| Formula | Space group | System | Method | Remark | Result | measured |
|---|---|---|---|---|---|---|
| Na3OBr | Pm-3m | - | HSE06 | - | calculated width of the largest electronic gap close to E_F 3.253 eV; calculated energy of the lowest unoccupied state relative to the highest occupied state 3.253 eV | - |
| In4N3P | P-43m, no. 215 | neutral In_i center, 32-atom cell | PBEsol | - | calculated width of the largest electronic gap close to E_F 0.624 eV; calculated energy of the lowest unoccupied state relative to the highest occupied state 0.000 eV | - |
| ScInN2 | P3m1 | under +3.6% of biaxial strain in the (0001) plane | PBE | - | calculated width of the largest electronic gap close to E_F 0.881 eV; calculated energy of the lowest unoccupied state relative to the highest occupied state 0.881 eV | - |
| ordered In0.5Al0.5N | P3m1, no. 156 | neutral N_i center, 36-atom cell | HSE06@PBE | - | calculated width of the largest electronic gap close to E_F 1.217 eV; calculated energy of the lowest unoccupied state relative to the highest occupied state 1.217 eV; total spin moment per cell 1 μ_B; maximum site-projected spin moment 0.221 μ_B | In0.5Al0.5N (alloy, wurtzite, P63mc): optical gap = 2.56 eV (film, sputtered on sapphire, degenerate n-type 10^20-10^21 cm-3, Burstein-Moss shifted) |
| zinc hexafluorostannate | Pm, no. 6 | - | WC | - | calculated width of the largest electronic gap close to E_F 1.428 eV; calculated energy of the lowest unoccupied state relative to the highest occupied state 1.428 eV | - |
| Cd5Zn3S4Se4 | Cm, no. 8 | - | PBEsol+D3 | - | calculated width of the largest electronic gap close to E_F 0.917 eV; calculated energy of the lowest unoccupied state relative to the highest occupied state 0.917 eV | - |
| InAlPSb | Pmm2 | neutral Sb vacancy, 32-atom cell | LDA | - | calculated width of the largest electronic gap close to E_F 0.340 eV; calculated energy of the lowest unoccupied state relative to the highest occupied state 0.000 eV | - |
| ZnAl2S4 | Fd-3m | - | HSEsol | - | calculated width of the largest electronic gap close to E_F 3.342 eV; calculated energy of the lowest unoccupied state relative to the highest occupied state 3.342 eV | band gap = 3.5 eV (single crystal, 300 K, optical absorption edge) |
| KNaMg2F6 | P4/mmm, no. 123 | O_F center (2-fold site), 16.7% O | HSE06 | - | calculated width of the largest electronic gap close to E_F 5.390 eV; calculated energy of the lowest unoccupied state relative to the highest occupied state 0.000 eV; total spin moment per cell 1 μ_B; maximum site-projected spin moment 0.800 μ_B | - |
| InGaPAs | C222, no. 21 | under -2.4% of biaxial strain in the (110) plane (on the ordered crystal's own axes) | HSE06@PBE | - | calculated width of the largest electronic gap close to E_F 0.942 eV; calculated energy of the lowest unoccupied state relative to the highest occupied state 0.942 eV | - |
| tungsten trioxide | Pm-3m, no. 221 | neutral O_i center, 32-atom cell | HSE06 | doubtful | calculated width of the largest electronic gap close to E_F 1.042 eV | undoped WO3 (monoclinic): band gap = 2.6 eV (approximate value) |
| HfSnS4 | P-3m1, no. 164 | - | PBE0 | - | calculated width of the largest electronic gap close to E_F 2.456 eV; calculated energy of the lowest unoccupied state relative to the highest occupied state 2.456 eV | - |